First-principles data

BiInCu6 (Pmm2), (001)-plane biaxial strain: +3.6%
functional: PET-OMat-S (machine-learned potential)
strain energy: 11.50 meV/atom
average of the two in-plane principal stresses (tension taken as positive): 2.958 GPa

CuAu-type Ga0.5In0.5P, (001) plane strained biaxially by +2.4%, remaining dimensions unchanged
functional: PBEsol
mean distance to the closest neighbouring atom: 2.457 Å
shortest P–neighbor distance in the first coordination shell: 2.424 Å
d_max from P to its first coordination shell: 2.558 Å

zinc blende gallium arsenide
functional: SevenNet-l3i5 (machine-learned potential)
remark: without LO-TO splitting
top zone-centre optical mode: 213 cm^-1
experiment: highest zone-centre phonon 269.1 cm⁻¹ (polycrystal, 295 K, micro-Raman)

AsNbO4 (P-1)
functional: PBEsol
Voigt–Reuss–Hill shear modulus: 38.32 GPa
Hill-averaged Young's modulus: 88.55 GPa
VRH Poisson's ratio: 0.155
polycrystalline longitudinal sound velocity: 4.434 km/s
transverse elastic wave velocity in the polycrystal: 2.832 km/s

ZrPbCu2Se4 (Pm)
functional: PET-OMat-S (machine-learned potential)
frequency of the lowest Γ-point optical mode (negative values denote imaginary frequencies): 46.36 cm^-1

Pd2Cd (Fd-3m)
functional: r2SCAN
K0: 136 GPa

NiPdSi2 (P21), (010)-plane biaxial strain: +1%
functional: rSCAN
DOS within ~0.2 eV of EF: 0.315 states/eV per atom

ordered Cd0.5Zn0.5S (P-4m2), in the unit cell of CdZnSe2
functional: r2SCAN
K0: 35 GPa